Computed values

At the HISS level, Al2MnWO8 (Cmmm) shows a calculated maximum gap around the Fermi energy of 2.603 eV, a calculated electronic gap between occupied and empty levels of 2.603 eV and a largest local magnetic moment (spin contribution) of 2.760 μ_B.

According to r²SCAN+rVV10, a S-on-Se substitution (SSe) in orthorhombic Ag1 Nb1 O7 Se2 (Cmcm) (1 of 8 replaced) has a calculated maximum gap around the Fermi energy of 1.835 eV and a calculated electronic gap between occupied and empty levels of 1.835 eV. In experiments on undoped Ag1 Nb1 O7 Se2 (Cmcm), the band gap is 3.12 eV (powder, 295 K, diffuse reflectance).

At the r²SCAN0 level, a F-on-N substitution (FN) (next to 1 C) in orthorhombic C2 Cu1 N3 (Cmcm) (F doping level: 4.17%) shows a calculated maximum gap around the Fermi energy of 4.306 eV and a calculated electronic gap between occupied and empty levels of 4.306 eV.

At the HSE06 level, a neutral H interstitial defect (H_i) in tetragonal As2 O8 Sc1 Y1 (I-4m2) (cell size N_atoms = 36) shows a calculated maximum gap around the Fermi energy of 2.326 eV, a calculated electronic gap between occupied and empty levels of 1.991 eV, a total spin moment per cell of 1 μ_B and a largest local magnetic moment (spin contribution) of 0.257 μ_B.

At the HSE06 level, trigonal Hg1 Se3 Te3 Zn5 (P3m1) shows a calculated maximum gap around the Fermi energy of 1.157 eV and a calculated electronic gap between occupied and empty levels of 1.157 eV.

At the BEEF-vdW level, B substituting for Cu (site 1 of 2) in triclinic Cu3Nb2O8 (No. 2) (1 in 6) (remark: not the ground state) shows a calculated maximum gap around the Fermi energy of 1.222 eV and a calculated electronic gap between occupied and empty levels of 0.032 eV. Experimentally, Cu3Nb2O8 (P-1) has a band gap of 2.5 eV (film, 145 nm, 295 K, UV-vis absorption edge).

According to HSE06+D3(BJ), a neutral Zr vacancy (VZr) in monoclinic Se4 Te1 Zr1 (C2/m) (cell size N_atoms = 36) (remark: doubtful: the cell, or its vacuum, may be too small for this result) has a calculated maximum gap around the Fermi energy of 0.793 eV and a calculated electronic gap between occupied and empty levels of 0.793 eV.

According to DD-r²SCANH, a Te-on-Lu substitution (TeLu) in M'-LuTaO4 (1 of 4 replaced) has a calculated maximum gap around the Fermi energy of 3.597 eV, a total spin moment per cell of 1 μ_B and a largest local magnetic moment (spin contribution) of 0.464 μ_B.

According to r²SCAN, Zr3Ti2S10 (P-1) has a calculated maximum gap around the Fermi energy of 0.642 eV and a calculated electronic gap between occupied and empty levels of 0.642 eV.

At the DD-RSH-CAM level, a neutral H vacancy in K2AgCoH6 (P-3m1) (30-atom cell) shows a calculated maximum gap around the Fermi energy of 3.802 eV, a calculated electronic gap between occupied and empty levels of 3.802 eV, a total spin moment per cell of 1 μ_B and a largest local magnetic moment (spin contribution) of 0.882 μ_B.

According to HSE06, a Si-on-As substitution (SiAs) (site 1 of 5) in monoclinic ordered Ga0.6Al0.4As (Cm) (1 of 15 replaced) has a calculated maximum gap around the Fermi energy of 1.489 eV and a calculated electronic gap between occupied and empty levels of 0.000 eV. As measured, Ga0.6Al0.4As (alloy, F-43m) has a band gap of 1.92 eV (film, 296 K, band-edge photoluminescence peak energy, composition by AES).

At the DD-r²SCANH level, a Si-on-Ga substitution (SiGa) (site 2 of 5) in monoclinic ordered In0.375Ga0.625P (Cm) (1 of 15 replaced) (remark: doubtful) shows a calculated maximum gap around the Fermi energy of 1.086 eV, a total spin moment per cell of 0.500 μ_B and a largest local magnetic moment (spin contribution) of 0.034 μ_B.

At the GW (G₀W₀@r²SCAN) level, monoclinic Cd3 Se2 Te3 Zn2 (Cm) shows a calculated maximum gap around the Fermi energy of 1.325 eV and a calculated electronic gap between occupied and empty levels of 1.325 eV.

According to HSE06, a neutral I vacancy (VI) (4-fold site) in rhombohedral I6 In2 K1 Y1 (R3) (cell size N_atoms = 30) has a calculated maximum gap around the Fermi energy of 1.915 eV, a calculated electronic gap between occupied and empty levels of 1.273 eV, a total spin moment per cell of 1 μ_B and a largest local magnetic moment (spin contribution) of 0.301 μ_B.

At the r²SCAN+rVV10 level, orthorhombic Ba2 O6 Sn1 Ti1 (Pmm2) shows a calculated maximum gap around the Fermi energy of 2.789 eV and a calculated electronic gap between occupied and empty levels of 2.789 eV.

According to PBEsol, a neutral native Cl interstitial (Cl_i) in trigonal Cd1 Cl6 In1 Rb1 (P312) (cell size N_atoms = 27) (remark: doubtful) has a calculated maximum gap around the Fermi energy of 1.776 eV.